Calculated properties

| Compound | Symmetry | Case | Functional | Remark | Result | observed |
|---|---|---|---|---|---|---|
| orthorhombic Sb2Se3 | No. 62 | - | HSE06@PBE | - | theoretical band gap 1.19 eV | band gap 1.2 eV (orthorhombic, 0 K, approximate) |
| TlAlAs2 | P4/mmm | at 1.5 GPa | DFT-PBEsol | doubtful | density of states within about 0.2 eV of the Fermi level 0.377 states/eV per atom | - |
| tetragonal PbSnSeTe | No. 123 | ε_[110] = -1%, uniaxial | DFT-PBEsol | - | volume 29.8 Å³ per atom | - |
| rhombohedral HfNCl | No. 166 | +2.4% biaxial strain parallel to (0001) | PBE+D3(BJ) | - | static dielectric constant 11.3 | - |
| WS2 | - | sheet | DFT-r2SCAN | - | theoretical band gap 1.88 eV | - |
| trigonal Hg6SSe4Te | No. 156 | - | PET-OMat-S (machine-learned potential) | - | formation energy -0.16 eV per atom | - |
| monoclinic Ti3SnO8 | No. 12 | (001) biaxial strain, ε∥ = +2.4%, ε⊥ = 0 | DFT-PBE | - | theoretical smallest direct gap 1.641 eV | - |
| trigonal CuGaS2 | No. 156 | - | MACE-MPA-0 (machine-learned potential) | without LO-TO splitting | highest zone-center phonon frequency 353 cm⁻¹ | CuGaS2 (chalcopyrite, I-42d): highest zone-centre phonon 372 cm⁻¹ (Raman spectroscopy) |